SCAN run on cadmium sulphide (P6_3mc), under 12 GPa pressure finished: calculated E_gap = 1.88 eV [measured: CdS (hexagonal (greenockite)) at ambient pressure: band gap = 2.42 eV (direct)]
DFT (PBE) run on wurtzite gallium phosphide finished: calculated min. direct gap = 1.392 eV [measured: GaP (P63mc): band gap = 2.19 eV (nanostructure, film, 10 K, photoluminescence excitation)]
MACE-MPA-0 (machine-learned potential) run on WTiO4 (Cmmm), -1% uniaxial strain along [001] (remark: doubtful: it relaxed to a cell whose proportions differ from the given one's by over 8%) finished: strain energy = 0.758 meV atom⁻¹, σ_uniaxial (tensile > 0) = -2.088 GPa
r2SCAN+rVV10 run on In5GaN6 (P3m1) finished: calculated min. direct gap = 0.148 eV
PBE0@PBE run on hexagonal lanthanum chloride, under 2 GPa pressure finished: calculated min. direct gap = 7.492 eV [measured: LaCl3 (P63/m) at ambient pressure: optical gap = 6.53 eV (10 K, luminescence excitation spectrum)]
DFT-LDA run on NaAlSi (P4/nmm) finished: density of states within about 0.2 eV of the Fermi energy = 0.144 states/eV per atom
HSEsol run on Cs2PdBr6 (Fm-3m), on the lattice of Cs2PdI6 finished: calculated min. direct gap = 1.930 eV
DFT (PBEsol) run on Mg4GeBr4 (P-43m) finished: heat of formation = -0.81 eV atom⁻¹
DFT (PBE) run on FeCu4 (R-3m) finished: heat of formation = 0.07 eV atom⁻¹
PET-MAD-S 1.6+D3(BJ) (machine-learned potential) run on InGa3Se4 (P3m1) finished: atomic volume = 25.5 Å3/atom
DFT (PBE) run on NbVS5 (Pmn2_1) finished: mass density = 2.343 g/cm^3, average nearest-neighbor distance = 2.197 angstrom, lattice constant a = 4.449 angstrom, b = 6.809 angstrom, unit cell dimension c = 14.23 angstrom, mean first-shell distance at the S site = 2.319 angstrom
DFT (PBEsol) run on GeSi2O6 (C222), uniaxially strained by +3% along [001] finished: atomic volume = 14.7 Å3/atom